Calculations on cuprite (Cu2O) with rigid-ion Morse (force field) yield a volume of 13.0 Å³ per atom. When it is measured, the volume is 12.96 Å³/atom (diffraction).

Calculations on α-Ta2C (at 3 GPa) with DFT-PBEsol yield a lattice constant a of 3.086 Å, a lattice constant c of 4.905 Å, a density of 15.35 g/cm³, a mean distance to the nearest neighbour of 2.173 Å, a shortest distance from C to its first shell of neighbours of 2.173 Å and a longest distance from C to its first shell of neighbours of 2.173 Å. Experiment gives Ta2C (P-3m1) at ambient pressure a density of 15.1 g/cm³ (298 K). Experiment gives Ta2C (α, hexagonal, P-3m1) at ambient pressure a = 3.091 Å.

With DFT (r2SCAN), we obtain for cubic Laves phase LaPt2 a volume of 19.9 Å³ per atom. When it is measured, the volume is 19.43 Å³/atom (diffraction).

With DFT-PBEsol, we obtain for Heusler ScCu2In in Fm-3m a volume of 15.8 Å³ per atom. Experiment gives it a volume of 16.09 Å³/atom (diffraction).

With PET-MAD-S 1.6 (machine-learned potential), we obtain for hexagonal Na3Sb a volume of 29.0 Å³ per atom. When Na3Sb (P63/mmc) is measured, the volume is 29.48 Å³/atom (diffraction).

With DFT-PBEsol, we obtain for tetragonal GeO2 (at 12 GPa) a change in volume of -4.589 %.

Calculations on PbSiGe2 in P-4m2 (with the lattice vectors of SnSiGe2) with DFT (LDA) yield a density of states within about 0.2 eV of the Fermi level of 0.071 states/eV per atom.

Calculations on BeZnS2 in R3m with DFT (LDA) yield a computed band gap of 2.65 eV.